Task: estimate the RPBE result for Si<sub>8</sub>GeCSn<sub>6</sub> (space group #8).
Answer: calculated E<sub>gap</sub> 0.00 eV

Q: What does GFN1-xTB (tight binding) give for a sheet of Pt4SeS7?
A: The calculated E<sub>gap</sub> is 1.41 eV.

Task: estimate the hybrid DFT (HSE06) result for t-Te(10-11) surface (5.3 Å film).
Answer: calculated E<sub>gap</sub> 0.00 eV
In the lab, bulk Te (P3121) shows a band gap of 0.33 eV.

Task: estimate the GLLB-SC result for ordered GeS<sub>0.75</sub>Se<sub>1.25</sub> (space group #5).
Answer: calculated E<sub>gap</sub> 3.11 eV

Q: What does hybrid DFT (HSE06) give for a two-dimensional structure of Bi<sub>2</sub>Sb<sub>4</sub>Se<sub>9</sub>?
A: The calculated E<sub>gap</sub> is 1.01 eV.

Task: estimate the LDA (VWN) result for L12 MnPt<sub>3</sub>(111) surface (9.1 Å film).
Answer: calculated E<sub>gap</sub> 0.00 eV

Task: estimate the DFT (PBE) result for the (010) surface of β-FeB (space group Pnma) (8.8 Å film).
Answer: calculated E<sub>gap</sub> 0.00 eV
In the lab, bulk FeB (Pnma) shows a band gap of 0 eV (a metal, no gap).

Task: estimate the RPBE result for ScAlTaNbO<sub>8</sub> (space group #8).
Answer: calculated E<sub>gap</sub> 3.44 eV

Task: estimate the HSE06@PBE result for CaIn<sub>2</sub>P<sub>2</sub> (space group #194).
Answer: calculated E<sub>gap</sub> 1.18 eV

Q: What does hybrid DFT (HSE06) give for Hg2Zn2Se2TeS (space group R3m)?
A: The calculated E<sub>gap</sub> is 0.67 eV.

Task: estimate the DFT (PBEsol) result for the (001) surface of NaH (space group Fm-3m) (7.2 Å film).
Answer: calculated E<sub>gap</sub> 3.16 eV

Q: What does hybrid DFT (HSE06) give for rutile TiO<sub>2</sub>(100) surface (9.2 Å film)?
A: The calculated E<sub>gap</sub> is 3.97 eV.
When bulk TiO2 (rutile, P42/mnm) is measured, the band gap is 3.0 eV (direct).

Task: estimate the hybrid DFT (HSE06) result for PbAl<sub>2</sub>HfO<sub>6</sub>(11-20) surface (space group #164) (3.5 Å film).
Answer: calculated E<sub>gap</sub> 3.80 eV

Task: estimate the PBE0@PBE result for the (001) surface of AlTaO4 (space group C2/m) (6.2 Å film).
Answer: calculated E<sub>gap</sub> 6.97 eV

Task: estimate the SCAN result for InGaBAl<sub>3</sub>N<sub>6</sub> (space group #8) (remark: doubtful: the cells may differ in a second way, such as a distortion that only some of them made, so their differences needn't come from the stated change).
Answer: calculated E<sub>gap</sub> 2.34 eV

Task: estimate the HSE06@PBE result for a two-dimensional structure of Bi<sub>3</sub>SbTe<sub>4</sub>Se<sub>2</sub>.
Answer: calculated E<sub>gap</sub> 1.41 eV

Task: estimate the optB86b-vdW result for B2 NiAl(110) surface (space group #221) (8.1 Å film).
Answer: calculated E<sub>gap</sub> 0.00 eV
In experiments on bulk NiAl (CsCl structure, Pm-3m), the band gap is 0 eV (metallic, no gap).

Q: What does DFT (PBEsol) give for the (010) surface of ScGaAlN3 (space group Imm2) (8.7 Å film)?
A: The calculated E<sub>gap</sub> is 1.88 eV.

Task: estimate the DFT (PBE) result for the (100) surface of Ru2CSi (space group P21) (4.4 Å film).
Answer: calculated E<sub>gap</sub> 0.00 eV

Task: estimate the DFT (LDA) result for CuZr<sub>2</sub>(110) surface (space group #139) (9.0 Å film).
Answer: calculated E<sub>gap</sub> 0.00 eV
Experimentally, bulk CuZr2 (I4/mmm) has a band gap of 0 eV (a metal, no gap).

Q: What does HSE06@PBE give for a two-dimensional structure of ordered AsSbSe<sub>0.5</sub>TeS<sub>1.5</sub>?
A: The calculated E<sub>gap</sub> is 0.49 eV.

Q: What does DFT (PBEsol) give for ordered Sn<sub>0.5</sub>Si<sub>0.5</sub>O<sub>2</sub>(010) surface (space group #65) (6.4 Å film)?
A: The calculated E<sub>gap</sub> is 1.64 eV.

Q: What does DFT (PBEsol) give for the (001) surface of B11 ZrAg (space group P4/nmm) (6.5 Å film)?
A: The calculated E<sub>gap</sub> is 0.00 eV.

Q: What does DFT (PBE) give for a (101)-oriented film of AgAu (about 10 Å thick ({111} on the underlying cubic axes), with Pt for the outermost Ag)?
A: The calculated E<sub>gap</sub> is 0.00 eV.